{"formula": "(100)-oriented Y4CoPd3Sb4 surface", "sg": "P-43m", "xc": "r2SCAN+rVV10", "work function [eV]": 3.7}
{"formula": "Nb3Mo2C", "sg": "P21/m", "xc": "r2SCAN", "volume [Å³ per atom]": 15}
{"formula": "(11-21)-oriented MnFeB surface", "sg": "P63mc", "case": "without spin polarization", "xc": "PBEsol", "surface energy [J/m²]": 3.4}
{"formula": "(22-43)-oriented Zr3O surface", "sg": "R-3m", "xc": "PBEsol", "surface energy [J/m²]": 1.8}
{"formula": "boron oxide (B2O3)", "sg": "Pbcn", "xc": "r2SCAN", "net magnetic moment [μB per atom]": 0.0}
{"formula": "Y4B", "sg": "P2/m", "xc": "r2SCAN", "density [g/cm³]": 4.38, "energy above competing phases [meV/atom]": 40, "cohesive energy [eV/atom]": 4.68, "states at Fermi level [per eV per atom]": 0.78}
{"formula": "Fe2MnSn", "sg": "Cmcm", "observed": "Fe2MnSn (P63/mmc): saturation moment per atom = 1.468 μB (polycrystal, 10 K)", "xc": "r2SCAN", "largest atomic moment [μB]": 3.46, "magnetisation [T]": 1.72, "size of the spin polarisation at Fermi level [%]": 49, "lead of parallel spins over the best other order [meV per magnetic atom]": 14}
{"formula": "V5Ni", "sg": "Cmmm", "xc": "r2SCAN", "formation energy [eV per atom]": -0.1}